Q: What does HSE06 give for InNb3O9 in P21?
A: The calculated least direct gap is 4.39 eV and the calculated band gap with spin-orbit coupling is 4.25 eV.

Task: estimate the HSE06 result for Na₄WO₅ in P1̄, triclinic.
Answer: calculated least direct gap 5.07 eV

Q: What does r²SCANh give for chalcopyrite cadmium silicon arsenide?
A: The calculated least direct gap is 1.61 eV, the calculated band gap with spin-orbit coupling is 1.57 eV, the density is 5.07 g/cm³ and the energy above competing phases is -52 meV/atom.
Measurements on CdSiAs2 (I-42d) find a band gap of 1.6 eV (chalcopyrite, 298 K), a band gap of 1.55 eV and a density of 5.12 g/cm³ (chalcopyrite, 298 K, X-ray).

Q: What does r²SCANh give for B₂AsP in I4̄2d, tetragonal?
A: The calculated least direct gap is 2.05 eV, the calculated band gap with spin-orbit coupling is 1.82 eV, the density is 4.22 g/cm³ and the energy above competing phases is 11 meV/atom.

Q: What does HSE06 give for PbCu₂O₂ in C2/c, monoclinic?
A: The calculated least direct gap is 1.72 eV.
Experiment gives it a band gap of 1.7 eV (powder, optical measurement).

Q: What does HSE06 give for PtGeS in Pca2₁, orthorhombic?
A: The calculated least direct gap is 1.96 eV.

Task: estimate the HSE06 result for perovskite erbium chromite (remark: 4f levels left out).
Answer: calculated least direct gap 4.52 eV
In experiments on ErCrO3 (Pnma), the band gap is 3.28 eV (powder, UV-Vis diffuse reflectance).

Task: estimate the HSE06 result for TlPO4 in Cmcm.
Answer: calculated least direct gap 2.92 eV and calculated band gap with spin-orbit coupling 2.54 eV

Task: estimate the HSE06 result for Gd3ONSe2 in C2/m.
Answer: calculated least direct gap 2.77 eV

Q: What does HSE06 give for In4As3P in Pmm2?
A: The calculated least direct gap is 0.64 eV and the calculated band gap with spin-orbit coupling is 0.54 eV.

Task: estimate the r²SCAN+rVV10 result for K₃Mg₂Cl₇ in I4/mmm, tetragonal.
Answer: calculated least direct gap 5.97 eV

Task: estimate the HSE06 result for La₂ZnNiO₆ in P2₁/c, monoclinic.
Answer: calculated least direct gap 2.53 eV, density 7.18 g/cm³ and energy above competing phases 47 meV/atom

Q: What does HSE06 give for Ca3AsN in Pnma?
A: The calculated least direct gap is 1.68 eV and the calculated band gap with spin-orbit coupling is 1.64 eV.

Task: estimate the HSE06 result for Cu2Al2Te3Se in C2.
Answer: calculated least direct gap 2.03 eV and calculated band gap with spin-orbit coupling 1.86 eV

Q: What does HSE06 give for Bi5Nb3O15 in Pnc2?
A: The calculated least direct gap is 2.56 eV.

Q: What does HSE06 give for Hf₃Ni₃Sb₄ in I4̄3d, cubic?
A: The calculated least direct gap is 1.01 eV.

Q: What does HSE06 give for Ag₂MgGeSe₄ in I4̄, tetragonal?
A: The calculated least direct gap is 1.60 eV, the calculated band gap with spin-orbit coupling is 1.54 eV, the density is 5.01 g/cm³ and the energy above competing phases is -5 meV/atom.

Q: What does r²SCAN give for Ag₂CdSiS₄ in I4̄2m, tetragonal?
A: The calculated least direct gap is 1.56 eV.
Experimentally, Ag2CdSiS4 (Pmn21) has a band gap of 2.56 eV (powder, diffuse reflectance).

Task: estimate the HSE06 result for magnesium orthovanadate in C2/m, monoclinic.
Answer: calculated least direct gap 4.86 eV
When Mg3V2O8 (Cmce) is measured, the optical gap is 3.85 eV (fundamental absorption boundary, optical absorption).

Task: estimate the HSE06 result for ordered Mg₀.₇₅Zn₀.₂₅S in Pmn2₁, orthorhombic.
Answer: calculated least direct gap 4.25 eV

Q: What does HSE06 give for ordered Sn₀.₅Ge₀.₅O₂ in Cmmm, orthorhombic?
A: The calculated least direct gap is 2.93 eV.

Task: estimate the HSE06+D3 result for gallium(III) telluride in Cc, monoclinic.
Answer: calculated least direct gap 1.41 eV, calculated band gap with spin-orbit coupling 1.07 eV, density 5.85 g/cm³ and energy above competing phases -9 meV/atom
Experimentally, Ga2Te3 (defect zincblende, F-43m) has a band gap of 1.35 eV. Experimentally, Ga2Te3 (sphalerite, F-43m) has a density of 5.75 g/cm³.

Q: What does HSE06 give for Zn₂GaPN₄ in Pmn2₁, orthorhombic?
A: The calculated least direct gap is 3.69 eV and the calculated band gap with spin-orbit coupling is 3.69 eV.

Q: What does HSE06 give for KSn₃As₃ in Pnma, orthorhombic?
A: The calculated least direct gap is 1.08 eV and the calculated band gap with spin-orbit coupling is 0.83 eV.

Q: What does HSE06 give for MgBe₂Te₃ in Cc, monoclinic?
A: The calculated least direct gap is 3.11 eV.

Task: estimate the HSE06 result for niobium dioxide in P2₁/c, monoclinic.
Answer: calculated least direct gap 1.67 eV, calculated band gap with spin-orbit coupling 1.22 eV, density 5.95 g/cm³ and energy above competing phases -11 meV/atom
In the lab, NbO2 (I41/a) shows a band gap of 0.88 eV and a density of 5.9 g/cm³ (X-ray).

Task: estimate the r²SCAN result for MgGeTeO6 in P321.
Answer: calculated least direct gap 3.21 eV

Q: What does HSE06 give for tin sesquioxide in R3̄, rhombohedral?
A: The calculated least direct gap is 3.51 eV.

Q: What does HSE06 give for ordered Cd₀.₂₅Zn₀.₇₅S in P4̄3m, cubic?
A: The calculated least direct gap is 2.88 eV, the density is 4.27 g/cm³ and the energy above competing phases is 16 meV/atom.
In experiments on Cd0.25Zn0.75S (alloy, P63mc), the band gap is 3.2 eV (film, optical absorption).

Task: estimate the r²SCAN+rVV10 result for BiSbTeSe₂ in R3m, rhombohedral.
Answer: calculated least direct gap 0.58 eV and calculated band gap with spin-orbit coupling 0.00 eV
In the lab, BiSbTeSe2 (phase not stated) shows a band gap of 0.3 eV (single crystal, approximate, bulk gap of topological insulator). In the lab, BiSbTeSe2 (tetradymite solid solution, R-3m) shows a band gap of 0.3 eV (77 K, scanning tunneling spectroscopy).

Q: What does HSE06 give for Ca₆PbO₈ in Fm3̄m, cubic?
A: The calculated least direct gap is 3.56 eV, the density is 4.34 g/cm³ and the energy above competing phases is 14 meV/atom.

Q: What does HSE06 give for C₆H₅ON₂Cl in P2₁/c, monoclinic?
A: The calculated least direct gap is 4.93 eV.